- W (Pm-3n), Ca substituting for W (12-fold site), 1 in 32: LDA (remark: doubtful: it includes the strain energy of another functional's geometry) substitution energy E_sub 4.35 eV
- LiCa2TcH6 (Fm-3m), Mo substituting for Tc, 1 in 4: AM05 total spin magnetic moment of the cell 0.999 μ_B, maximum local spin moment 0.666 μ_B
- Y6RuSb2 (yttrium ruthenium antimonide) (P-62m, no. 189): PET-MAD-S 1.6 (machine-learned potential) GH 33.01 GPa, Young's modulus E in the Hill approximation 83.37 GPa, second-order elastic constant C11 99.96 GPa, second-order elastic constant C12 42.50 GPa, second-order elastic constant C13 39.87 GPa, second-order elastic constant C33 85.07 GPa
- intermetallic LaYCo2 (Amm2, no. 38), (010) slab, film thickness 8.0 Å: HSE06 calculated band-gap energy 0.00 eV
- intermetallic ErPd2In (Fm-3m, no. 225), neutral antisite In on the Pd sublattice, 32-atom simulation cell, with respect to the elemental phases: PBEsol (remark: doubtful: the run may have ended in a false, metastable or unconverged electronic or spin state) energy of formation 1.54 eV
- ordered ZnSn0.5Ge0.5P2 (I-4, no. 82): PBEsol E_f -0.20 eV/atom
- SbGaSe2Te, As substituting for Se (2-fold site) in a sheet, 1 in 8: LDA (remark: doubtful: the cells may differ in a second way, such as a distortion that only some of them made, so their differences needn't come from the stated change) WF 5.60 eV
- VFe5S8 (Pm): PBEsol+DMFT maximum long-time d-shell magnetic moment in the paramagnetic phase 0.607 μ_B, largest instantaneous d-shell magnetic moment 1.854 μ_B, quasiparticle mass enhancement 1.573
- IrAu8 (I4/mmm), (110) surface, 12.2 Å film: r2SCAN WF 5.12 eV
- Ti3Ir2Ge3 (titanium iridium germanide) (P-62m, no. 189), neutral antisite Ti on the Ir sublattice, 24-atom simulation cell, with respect to the elemental phases: vdW-DF2 energy of formation 1.60 eV
- layered perovskite K2SrTa2O7, F replacing O (site 1 of 3), 1-in-14 replacement: LDA calculated largest energy gap near the Fermi level 2.443 eV, calculated HOMO-LUMO gap 0.000 eV [expt.: K2SrTa2O7 (I4/mmm): optical gap 3.8 eV (roughly, at an unstated temperature, by diffuse reflectance, on a powder)]
- lead diselenide (I4/mcm, no. 140), (100) slab, film thickness 6.4 Å: r2SCAN+rVV10 γ_surf 0.50 J/m2
- Y2BiTe (yttrium bismuth telluride) (R-3m, no. 166): PBEsol bulk modulus 63 GPa
- intermetallic Ru4CoNi3 (Imm2, no. 44): PBEsol+DMFT calculated band-gap energy 0.00 eV
- Y4InSe3 (yttrium indium selenide) (I4/mmm, no. 139): WC (remark: doubtful: it includes the strain energy of another functional's geometry) E_f -1.53 eV/atom
- intermetallic MgAg6Bi (P-6m2, no. 187), neutral Ag vacancy (site 2 of 2), 24 atoms per supercell: vdW-DF-cx near-Fermi-level density of states (DOS, window half-width ≈ 0.4 eV) 0.334 states/eV per atom
- intermetallic YbHgSn (P63mc, no. 186), (11-20) slab, film thickness 9.6 Å: HSE06 (remark: doubtful: it includes the strain energy of another functional's geometry) γ_surf 0.80 J/m2
- ilmenite CoMnO3, neutral Li interstitial defect, 40-atom simulation cell, with respect to the elemental phases: HSE06 (remark: doubtful: it includes the strain energy of another functional's geometry) energy of formation -1.06 eV
- Cd4OSe3 (Pmn21): BEEF-vdW E_f -0.71 eV/atom
- ordered Rb0.8K0.2H (R-3m, no. 166), neutral H vacancy (site 2 of 3), 40-atom simulation cell, with respect to the elemental phases: SevenNet-0 (machine-learned potential) energy of formation 0.33 eV
- GeSi6C (R3m, no. 160), (11-20) slab, film thickness 5.5 Å: LDA (remark: doubtful: it includes the strain energy of another functional's geometry) γ_surf 1.23 J/m2
- intermetallic Ti3Co2Cu (P4/mmm, no. 123), (110) slab, film thickness 6.3 Å: r2SCAN (remark: doubtful) magnetization M 0.04 μB/atom
- thortveitite-type yttrium disilicate, Sn replacing Y, 1-in-6 replacement: HSE06 cell parameter a 6.865 Å, b-axis length 8.984 Å, unit cell dimension c 4.722 Å, mean dopant-site bond length (CN = 6) 2.256 Å, relative change in volume per atom -0.395 %
- Sc6O4N (C2, no. 5): PBEsol atomic volume 11.9 Å³/atom